DFT results

Calculations on Na3CaFeO4 (P-1) with r2SCAN+U yield a site magnetic moment (max.) of 3.70 Bohr magnetons, a μ0M of 0.00 T and an energetic preference for ferromagnetism over the lowest-lying alternative ordering of -4 meV per magnetic atom.
Calculations on Mn2Pd5Au5 (C2/m) with r2SCAN yield a site magnetic moment (max.) of 4.27 Bohr magnetons, a μ0M of 0.57 T, a magnitude of the spin polarization at the Fermi level of 3 % and an energetic preference for ferromagnetism over the lowest-lying alternative ordering of 9 meV per magnetic atom.
With r2SCAN, we obtain for HfMn6Ga2Sn4 (P6/mmm) a site magnetic moment (max.) of 3.61 Bohr magnetons, a μ0M of 1.03 T, a magnitude of the spin polarization at the Fermi level of 42 % and an energetic preference for ferromagnetism over the lowest-lying alternative ordering of 20 meV per magnetic atom.
Calculations on Zn3CoFe8O16 (R3m) with r2SCAN+U yield a site magnetic moment (max.) of 4.00 Bohr magnetons, a μ0M of 0.00 T and an energetic preference for ferromagnetism over the lowest-lying alternative ordering of -74 meV per magnetic atom.
With r2SCAN, we obtain for Sc4CoPd3 (Im-3m) a site magnetic moment (max.) of 1.59 Bohr magnetons, a μ0M of 0.09 T, a magnitude of the spin polarization at the Fermi level of 17 % and an energetic preference for ferromagnetism over the lowest-lying alternative ordering of 14 meV per magnetic atom.
Calculations on CoHf6N4 (Cmcm) with r2SCAN yield a site magnetic moment (max.) of 0.81 Bohr magnetons, a μ0M of 0.00 T, a magnitude of the spin polarization at the Fermi level of 0.00 % and an energetic preference for ferromagnetism over the lowest-lying alternative ordering of -5 meV per magnetic atom.
Calculations on MgNi2-type ZrFe2 with r2SCAN yield a site magnetic moment (max.) of 2.60 Bohr magnetons, a μ0M of 0.94 T, a magnitude of the spin polarization at the Fermi level of 10 % and an energetic preference for ferromagnetism over the lowest-lying alternative ordering of 67 meV per magnetic atom. Experiment gives ZrFe2 (Fd-3m) an ordered moment of 2.11 μB (single crystal, for Fe, 4.2 K, polarized and unpolarized neutron diffraction) and a net moment of 1.15 μB/atom (at 4.2 K, from the saturation magnetisation, on a single crystal).
With r2SCAN, we obtain for Gd3Cu3Sb4 (I-43d) (remark: the magnetic order is undecided) a site magnetic moment (max.) of 7.06 Bohr magnetons, a μ0M of 0.37 T and an energetic preference for ferromagnetism over the lowest-lying alternative ordering of -8 meV per magnetic atom.
With r2SCAN, we obtain for Sr3CrS5 (P63/mcm) a site magnetic moment (max.) of 2.70 Bohr magnetons, a μ0M of 0.00 T, a magnitude of the spin polarization at the Fermi level of 0.00 % and an energetic preference for ferromagnetism over the lowest-lying alternative ordering of -46 meV per magnetic atom.
With r2SCAN, we obtain for Ca2ScMn6Si6 (I4/mmm) a site magnetic moment (max.) of 3.40 Bohr magnetons, a μ0M of 0.00 T, a magnitude of the spin polarization at the Fermi level of 0.00 % and an energetic preference for ferromagnetism over the lowest-lying alternative ordering of -90 meV per magnetic atom.
With r2SCAN, we obtain for Ta6Co16Si7 (Fm-3m) (remark: the magnetic order is undecided) a site magnetic moment (max.) of 1.11 Bohr magnetons, a μ0M of 0.00 T, a magnitude of the spin polarization at the Fermi level of 0.00 % and an energetic preference for ferromagnetism over the lowest-lying alternative ordering of -9 meV per magnetic atom.
With r2SCAN, we obtain for Fe3Ni8 (C2/m) a site magnetic moment (max.) of 3.12 Bohr magnetons, a μ0M of 1.41 T, a magnitude of the spin polarization at the Fermi level of 66 % and an energetic preference for ferromagnetism over the lowest-lying alternative ordering of 39 meV per magnetic atom.
Calculations on VFe (Pm-3m) with r2SCAN yield a site magnetic moment (max.) of 2.46 Bohr magnetons, a μ0M of 0.37 T and a magnitude of the spin polarization at the Fermi level of 33 %. In the lab, it shows an ordered moment of 0.91 μB (for Fe, ordered alloy, average Fe moment) and a net moment of 0.41 μB/atom (roughly).
Calculations on Fe4Pd5 (I4/mmm) with r2SCAN yield a site magnetic moment (max.) of 3.29 Bohr magnetons, a μ0M of 1.34 T, a magnitude of the spin polarization at the Fermi level of 72 % and an energetic preference for ferromagnetism over the lowest-lying alternative ordering of 32 meV per magnetic atom.
Calculations on Sc2Al (P63/mmc) with r2SCAN (remark: the magnetic order is undecided) yield a site magnetic moment (max.) of 0.32 Bohr magnetons, a μ0M of 0.14 T, a magnitude of the spin polarization at the Fermi level of 53 % and an energetic preference for ferromagnetism over the lowest-lying alternative ordering of 4 meV per magnetic atom.
Calculations on Mn6Co5Ge (Cmmm) with r2SCAN yield a site magnetic moment (max.) of 3.23 Bohr magnetons, a μ0M of 2.13 T, a magnitude of the spin polarization at the Fermi level of 12 % and an energetic preference for ferromagnetism over the lowest-lying alternative ordering of 75 meV per magnetic atom.
Calculations on CePd2Zn3 (P6/mmm) with r2SCAN (remark: the magnetic order is undecided) yield a site magnetic moment (max.) of 1.03 Bohr magnetons, a μ0M of 0.16 T, a magnitude of the spin polarization at the Fermi level of 22 % and an energetic preference for ferromagnetism over the lowest-lying alternative ordering of 3 meV per magnetic atom.
Calculations on NbNiGe2 (P4/nmm) with r2SCAN (remark: the magnetic order is undecided) yield a site magnetic moment (max.) of 0.44 Bohr magnetons, a μ0M of 0.00 T, a magnitude of the spin polarization at the Fermi level of 0.00 % and an energetic preference for ferromagnetism over the lowest-lying alternative ordering of -2 meV per magnetic atom.
Calculations on Fe2Zn3 (I4/mmm) with r2SCAN+rVV10 yield a site magnetic moment (max.) of 2.75 Bohr magnetons, a μ0M of 0.94 T, a magnitude of the spin polarization at the Fermi level of 26 % and an energetic preference for ferromagnetism over the lowest-lying alternative ordering of 8 meV per magnetic atom.
With r2SCAN+U, we obtain for orthorhombic perovskite SmFeO3 (remark: 4f moments left out) a site magnetic moment (max.) of 3.93 Bohr magnetons, a μ0M of 0.00 T and an energetic preference for ferromagnetism over the lowest-lying alternative ordering of -218 meV per magnetic atom. As measured, it has a saturation magnetisation of 0.00842 T (orthoferrite, weak net moment of canted antiferromagnet).
With r2SCAN+U, we obtain for PdV2O6 (P42/mnm) a site magnetic moment (max.) of 0.78 Bohr magnetons, a μ0M of 0.00 T and an energetic preference for ferromagnetism over the lowest-lying alternative ordering of -20 meV per magnetic atom.
With r2SCAN, we obtain for L12-ordered Mn3Ir a site magnetic moment (max.) of 3.74 Bohr magnetons, a μ0M of 0.78 T, a magnitude of the spin polarization at the Fermi level of 37 % and an energetic preference for ferromagnetism over the lowest-lying alternative ordering of -399 meV per magnetic atom. In experiments on it, the ordered moment is 2.6 μB (L12 (AuCu3 type), for Mn).
Calculations on Sr2VO(PO4)2 (Cc) with r2SCAN+U (remark: the magnetic order is undecided) yield a site magnetic moment (max.) of 0.75 Bohr magnetons, a μ0M of 0.07 T and an energetic preference for ferromagnetism over the lowest-lying alternative ordering of 0.0 meV per magnetic atom.
With r2SCAN+rVV10, we obtain for Cs2RuCl6 (Fm-3m) a site magnetic moment (max.) of 1.35 Bohr magnetons and a μ0M of 0.00 T.